Computed values

HSE06 predicts that Fe2Ge3O8 (P4332) (remark: the magnetic order is undecided) has a net moment of 0.00 μB/atom. r²SCAN predicts that the (210) surface of HfPdSi (Pnma) has an adsorption energy of H by r2SCAN of -0.61 eV, an adsorption energy of CO by r2SCAN of -1.54 eV and an adsorption energy of H less that of CO by r2SCAN of 0.93 eV. r²SCAN gives orthorhombic Ca3 Co2 O7 (Cmc2_1, #36) an energy of formation of -2.18 eV/atom. r²SCAN gives trigonal Sb2 Sc3 Se1 (P-3m1, #164) a volume of 23.7 Å³/atom. the study of adsorption in HSE06+D4 (starting from r²SCAN's structures) gives the (0001) surface of palmierite-type Ba3V2O8 an adsorption energy of H by HSE06+D4 of 0.66 eV. r²SCAN predicts that the (2 1 0) surface of monoclinic La1 O4 Sb1 (P2_1/c, #14) has a surface energy of 1.18 J/m2. r²SCAN+rVV10 gives hexagonal S3 Sb1 Sc4 (P6_3/mmc, #194) a net moment of 0.00 μB/atom. r²SCAN gives chalcopyrite-type CuPN2 a volume of 9.5 Å³/atom. r²SCAN+U+rVV10 gives the (100) surface of Ca2TaMoO6 (P21/c) a surface energy of 1.77 J/m2. r²SCAN gives orthorhombic S3 Sr2 Zn1 (Pnma, #62) an elongation of the equilibrium shape of 1.03, a flatness of the equilibrium shape of 1.05, a share of the equilibrium shape on its main form of face of 34 %, a mean surface energy of the equilibrium shape of 0.557 J/m², a formation energy of a 5 nm particle of -1.825 eV per atom and a sphericity of the equilibrium shape of 0.91. r²SCAN+rVV10 gives BaSrBi3 (Pnna) a density of 7.70 g/cm³, an energy above competing phases of 7 meV/atom, a cohesive energy of 3.26 eV/atom and a states at Fermi level of 0.27 per eV per atom. r²SCAN gives triclinic As2 S4 Sr1 (P1, #1) an energy of formation of -0.79 eV/atom. r²SCAN+rVV10 predicts that the (0 1 1) surface of monoclinic SnC6P2H18Cl4 (P2_1/c, #14) has a surface energy of 0.14 J/m2. RPBE gives the (2 1 0) surface of FeB-type ZrGe (remark: on (210), O next to Zr, H to Ge and Zr) a barrier to splitting gaseous H2O in RPBE of 0.13 eV, a barrier to splitting adsorbed H2O in RPBE of 0.69 eV, a transition-state energy for splitting H2O in RPBE of 0.13 eV and an energy of H2O's fragments side by side in RPBE of -0.36 eV. derived from HSE06, and from the study of self-trapping (r²SCAN, with the carrier's self-interaction removed), with any spin-orbit correction predicts that trigonal Ca5 O15 Ta4 (P-3c1, #165) has a calculated band gap, with any spin-orbit shift, less the depth of the self-trapped electron's level of 3.48 eV. r²SCAN gives cubic C1 Rh3 Y1 (Pm-3m, #221) an energy of formation of -0.55 eV/atom. HSE06 gives orthorhombic B4 Cr1 Y1 (Pbam, #55) a calculated band gap of 0.00 eV. In experiments on B4 Cr1 Y1 (Pbam), the band gap is 0.2 eV (orthorhombic B4 Cr1 Y1 type, 300 K, X-ray absorption and emission spectroscopy). r²SCAN gives cubic Ca4 O19 Ta6 (I23, #197) a depth of the self-trapped electron's level of 1.54 eV, an electron self-trapping energy of 0.06 eV and a depth of the level of an electron self-trapped on Ta of 1.54 eV. r²SCAN predicts that hexagonal B6 Mg1 Nb2 (P6/mmm, #191) has a shear modulus of 233 GPa and a Young's modulus of 533 GPa. r²SCAN+rVV10 predicts that orthorhombic Bi2 Zr1 (Pnnm, #58) has a net moment of 0.00 μB/atom. r²SCAN predicts that Mg3Rh4As (Im-3m) has a volume of 14.2 Å³/atom. the study of adsorption in HSE06 (starting from r²SCAN+rVV10's structures) gives the (1 0 0) surface of tetragonal Ag1 As1 In2 S2 (I-4m2, #119) (slab: large) an adsorption energy of CO by HSE06 of -0.31 eV. r²SCAN gives the (0001) surface of hexagonal Ge3 Hf3 Ti2 (P6_3/mcm, #193) a work function of 3.35 eV. r²SCAN+rVV10 predicts that orthorhombic Al1 C1 N1 Si1 (Pmc2_1, #26) has a density of 3.25 g/cm³, an energy above competing phases of 122 meV/atom and a cohesive energy of 6.15 eV/atom. DD-RSH-CAM with spin-orbit coupling gives scheelite-type BaWO4 a calculated band gap of 8.22 eV. r²SCAN gives the (1 0 -1) surface of monoclinic Cu2 In5 Zr4 (P2/m, #10) a surface energy of 1.20 J/m2. r²SCAN predicts that interstitial sulfur in tetragonal Pr4 Sn15 Sr1 (P4/mmm, #123) (remark: with one Sn atom pushed out of its site) has a volume that one added S atom takes up of 54.7 Å³. r²SCAN, harmonic gives B4 ZnO a lowest optical phonon at Γ (negative if imaginary) by r2SCAN of 92 cm⁻¹, a highest phonon at Γ without the LO shift by r2SCAN of 544 cm⁻¹, a lowest phonon among the waves that double the cell (negative if imaginary) by r2SCAN of 69 cm⁻¹, a most imaginary phonon (negative, or 0 if there is none) by r2SCAN of 0 cm⁻¹, a top of the phonon spectrum by r2SCAN of 566 cm⁻¹ and a mean phonon frequency by r2SCAN of 318 cm⁻¹. In the lab, it shows a highest zone-centre phonon of 551.7 cm⁻¹ (single crystal, 10 K, inelastic neutron scattering). the study of adsorption in BEEF-vdW (on RPBE's structures) predicts that the (0001) surface of hexagonal Ni3 Si1 Zr2 (P6_3/mmc, #194) has a spread of the adsorption energy of H over BEEF-vdW's ensemble of 0.06 eV. r²SCAN predicts that tetragonal O4 Sn3 (P4_2/mbc, #135) has an energy of formation of -1.57 eV/atom. r²SCAN+rVV10 predicts that orthorhombic As2 Se5 (Fdd2, #43) has a volume of 30.6 Å³/atom. r²SCAN predicts that the (1 1 1) surface of orthorhombic Ag1 Cu2 Y2 (Cmmm, #65) has a surface energy of 1.16 J/m2.